First-principles data

* Sn2Pb3SeTe4 in I4/mmm, (100) surface plane, 6.7 Å thin film: r2SCAN surface energy σ 0.46 J/m2
* CaLaCuTe3 in P21/m, (010) surface, 8.6 Å film: r2SCAN IP 4.72 eV
* CuAg5 in P-3m1, (10-10) surface plane, 12.3 Å thin film: HSE12s density of states within about 0.2 eV of the Fermi energy 0.219 states/eV per atom
* Ba2LiNaH6 in P4/mmm, substitutional Ca impurity at the Na site, 1 of 4 replaced: SevenNet-0 (machine-learned potential) substitution energy E_sub -0.92 eV
* Ni2Co5 in C2/m: HSE06 theoretical electronic band gap 0.00 eV
* In3AlN3As in P3m1, S substituting for As, 1 in 4: r2SCAN+rVV10 density of states within about 0.4 eV of the Fermi energy 0.048 states/eV per atom
* GeTiTe3, free-standing 2D crystal: r2SCAN+D3(BJ) (remark: doubtful: a missing or small moment may come from starting with too little spin, or none) density of states within about 0.4 eV of the Fermi energy 0.710 states/eV per atom
* SnCaO3 in Pnma, (100) surface plane, 11.4 Å thin film: LDA IP 6.56 eV [experiment: SnCaO3 (Pnma): ionisation energy = 8.207 eV (film, 17 nm, in situ UPS)]